{"formula": "halite-type GaN with scandium replacing 33.3% of the host cations", "case": "σ = 0, single SQS configuration, Ga32Sc16N48", "xc": "r2SCAN+rVV10", "a-axis length [Å]": 4.315}
{"formula": "wurtzite GaN with Mg on 25% of the cation sites and Zr on 25% of the cation sites", "case": "stress-free, one quasi-random Ga24Mg12Zr12N48 cell", "xc": "r²SCAN", "remark": "not checked against measurements", "a-axis length [Å]": 3.358, "c-axis lattice constant [Å]": 5.202}
{"formula": "anatase TiO2 with 1 Ca for Ti and 1 O vacancy in 8 formula units", "case": "lowest arrangement found, stress-free, space group Cm, the ideal anatase cell's axes a ≤ b", "xc": "LDA", "remark": "not checked against measurements; the anatase cell is probably only metastable", "unit-cell dimension a [Å]": 3.718, "b lattice parameter [Å]": 3.774, "c lattice parameter [Å]": 10.008, "cell volume divided by the number of formula units [Å³]": 35.11, "largest cell-angle deviation Δθ_max from 90° [°]": 0.2}
{"formula": "rutile TiO2 with 3 Sn for Ti in 8 formula units", "case": "one quasi-random cell, stress-free, space group Imm2, the ideal rutile cell's axes a ≤ b", "xc": "LDA", "remark": "not checked against measurements; functionals give different space groups", "unit-cell dimension a [Å]": 4.628, "b lattice parameter [Å]": 4.628, "c lattice parameter [Å]": 3.020, "cell volume divided by the number of formula units [Å³]": 32.34, "largest cell-angle deviation Δθ_max from 90° [°]": 0.2}
{"formula": "wurtzite-type AlN with yttrium on 25% of the cation sites, segregated to every second (0001) plane", "case": "supercell of Al36Y12N48, σij = 0 for all components", "xc": "LDA", "remark": "not checked against measurements", "a-axis length [Å]": 3.258, "c-axis lattice constant [Å]": 5.138}
{"formula": "rock-salt SnAs", "sg": "Fm-3m", "xc": "RPBE", "unit cell dimension a [Å]": 5.854, "expt.": "a = 5.681 Å (NaCl type)"}
{"formula": "Al-doped polar orthorhombic Hf0.5Zr0.5O2 (Pca2₁) with Al on 6.25% of cation sites and charge-compensating vacancies on 1.56% of O sites", "case": "(111) film, εxx = εyy = 0%, single SQS cell (Hf15Zr15Al2O63)", "xc": "GGA-PBEsol", "remark": "not checked against measurements", "a-axis length [Å]": 5.233, "unit-cell parameter b [Å]": 5.017, "c-axis lattice constant [Å]": 5.036}
{"formula": "layered hexagonal (held flat) GaN with Ca on 33.3% of the cation sites and Ta on 16.7% of the cation sites", "case": "stress-free, one quasi-random Ga24Ca16Ta8N48 cell", "xc": "r²SCAN", "remark": "not checked against measurements", "a-axis length [Å]": 3.683, "c-axis lattice constant [Å]": 4.525}
{"formula": "HfO2:(Gd,Ta) in the polar Pca2₁ phase, on 6.25% and 6.25% of cation sites respectively", "case": "σ = 0, single SQS configuration, Hf28Gd2Ta2O64", "xc": "GGA-PBEsol", "remark": "not checked against measurements", "a-axis length [Å]": 5.240, "unit-cell parameter b [Å]": 5.036, "c-axis lattice constant [Å]": 5.058}
{"formula": "ZrBr", "sg": "R-3m", "xc": "GGA-PBEsol", "remark": "without dispersion, so weakly bound layers or chains may lie too far apart", "a (hexagonal axes) [Å]": 3.476, "hexagonal lattice constant c [Å]": 28.924}
{"formula": "halite-type Al0.83Sc0.17N with gadolinium replacing 2.08% of the host cations", "case": "σ = 0, single SQS configuration, Al39Sc8GdN48", "xc": "GGA-PBEsol", "remark": "not checked against measurements", "a-axis length [Å]": 4.159}
{"formula": "Sc-doped polar orthorhombic Hf0.5Zr0.5O2 (Pca2₁) with Sc on 6.25% of cation sites and charge-compensating vacancies on 1.56% of O sites", "case": "(111) film, εxx = εyy = -1%, single SQS cell (Hf15Zr15Sc2O63)", "xc": "LDA", "remark": "not checked against measurements", "a-axis length [Å]": 5.161, "unit-cell parameter b [Å]": 4.975, "c-axis lattice constant [Å]": 5.018}
{"formula": "wurtzite-type GaN with magnesium substituted on 25% and silicon on 25% of the cation sites", "case": "σ = 0, single SQS configuration, Ga24Mg12Si12N48", "xc": "r²SCAN", "remark": "not checked against measurements", "a-axis length [Å]": 3.166, "c-axis lattice constant [Å]": 5.098}
{"formula": "rs-GaN with 16.7 cation% Zn and 8.33 cation% Nb", "case": "σ = 0, single SQS configuration, Ga36Zn8Nb4N48", "xc": "r²SCAN", "remark": "not checked against measurements", "a-axis length [Å]": 4.272}
{"formula": "o-HfO2 (Pca2₁, polar) with 1.56% of O sites vacant and uncompensated", "case": "(001) film under 0% biaxial epitaxial strain, Hf32O63 cell", "xc": "r²SCAN", "remark": "not checked against measurements", "a-axis length [Å]": 5.244, "unit-cell parameter b [Å]": 5.029, "c-axis lattice constant [Å]": 5.051}
{"formula": "Pd2B", "sg": "Pnnm", "xc": "GGA-PBEsol", "unit cell dimension a [Å]": 4.7021, "b-axis lattice constant [Å]": 5.080, "c lattice constant [Å]": 3.1165, "expt.": "a = 4.692, b = 5.127, c = 3.11 Å (diffraction, on the paper's own axes)"}